Compound & Symmetry & System & Method & Remark & Result & lab value \\
\hline
MnBi$_{2}$Te$_{4}$ & - & 2D sheet, parallel-stacked bilayer with Te directly above non-interfacial Te & PBE+D3(BJ) & - & computed electronic band gap 0.4 eV & - \\
WMoSe2S2 & P-6m2 & 2 + 2 superlattice & rev-vdW-DF2 & - & hole eff. mass (directional harmonic avg.) 0.815 m_e & - \\
cubic BaTiO3 & Pm-3m & - & LDA & doubtful & hole eff. mass (directional harmonic avg.) 1.161 m_e & - \\
GeSb$_{2}$Se$_{4}$ & - & 2D sheet & rev-vdW-DF2 & doubtful & IP 5.8 eV & - \\
SrEuTl4 & P-6m2 & 1 + 1 superlattice & PET-OMat-S (machine-learned potential) & - & modulus of rigidity (Hill average) 14.72 GPa; isotropic Young's modulus in the Voigt–Reuss–Hill (VRH) scheme 37.48 GPa; highest phonon frequency at q = 0 for the cell used in the calculation 102.1 1/cm; Poisson's ratio from the Hill-averaged bulk and shear moduli 0.274; polycrystalline longitudinal sound velocity 2.273 km s⁻¹; shear sound speed (polycrystalline) 1.269 km s⁻¹ & - \\
Al2AsP & Pmmm & 3 + 3 superlattice & GFN1-xTB (tight binding) & - & bulk modulus 88 GPa & - \\
zirconium disulphide & - & 2D sheet, parallel-stacked bilayer with S directly above non-interfacial S & HSEsol & - & EA 5.2 eV & - \\
KLiTa2O6 & R3 & - & PBEsol & - & enthalpy of formation -2.7 eV per atom & - \\
TiVCN & P4/mmm & - & SCAN & - & DOS within ~0.4 eV of E$_{F}$ 0.510 states/eV per atom & - \\
orthorhombic NaLiBi$_{2}$Te$_{4}$ & Pmma, no. 51 & 2:2 superlattice & PET-OMat-S (machine-learned potential) & - & volume 32 Å³/atom & - \\
HfZrCl8 & P2 & 1 + 1 superlattice & PBE+D3(BJ) & - & volume 27 Å³/atom & - \\
monoclinic Ta$_{2}$TiCN$_{2}$ & Pm, no. 6 & - & r2SCAN & - & volume 11 Å³/atom & - \\
platinum(IV) selenide & - & 2D sheet & PBE+D3(BJ) & - & IP 5.6 eV & - \\
WS2 & - & sheet, two layers, turned 180°, S over S & r2SCAN & - & IP 5.7 eV & - \\
hexagonal molybdenum mononitride & P6$_{3}$/mmc, no. 194 & - & PBE & - & volume 10 Å³/atom & MoN (P63mc): volume 10.01 Å³/atom (diffraction) \\
InGaSeTe & - & 2D sheet, bilayer, 180° twist, Se above a hollow site & PBE+D4 & doubtful & IP 4.8 eV & - \\
In$_{2}$TeSe & - & 2D sheet, parallel bilayer, Se-on-Te stacking & r2SCAN & doubtful & EA 4.0 eV & - \\
InGaS$_{2}$ & - & 2D sheet, 180°-twisted bilayer, S-on-In stacking & PET-OMat-S+D3(BJ) (machine-learned potential) & - & interlayer binding energy of the bilayer 0.292 J m-2 & - \\
trigonal silver gallium ditelluride & P3m1, no. 156 & - & PBEsol & - & volume 30 Å³/atom & AgGaTe2 (I-42d): volume 29.51 Å³/atom (diffraction) \\
tetragonal FePdNiPt & P4/mmm, no. 123 & 2:2 superlattice & PBEsol & - & mass per unit volume 13.17 g/cc; mean nearest-neighbour distance 2.592 Å; lattice parameter along the a axis 3.781 Å; c-axis length 14.68 Å; average bond length from Ni to its 12 closest atoms 2.588 Å; average bond length from Pt to its 12 closest atoms 2.710 Å & - \\
BiSbSeTe$_{2}$ & - & 2D sheet, parallel bilayer, Te-on-Se stacking & HSE03 & doubtful & EA 4.4 eV & - \\
Ta$_{2}$SiS$_{2}$ & - & 2D sheet, parallel bilayer, S-on-Si stacking & PBE+D3(BJ) & - & lattice parameter along the a axis 3.504 Å; mean nearest-neighbour distance 2.503 Å; separation of the outermost nuclei along the surface normal 14.50 Å; spacing d between monolayer centers in the bilayer 8.586 Å & - \\
A15 Ta$_{3}$Sn & - & - & WC & - & computed electronic band gap 0.0 eV & band gap 0 eV (A15, a metal, no gap) \\
Cd2Pb2SSeTe2 & Pm & 1 + 1 superlattice & HSE06 & - & computed electronic band gap 0.8 eV & - \\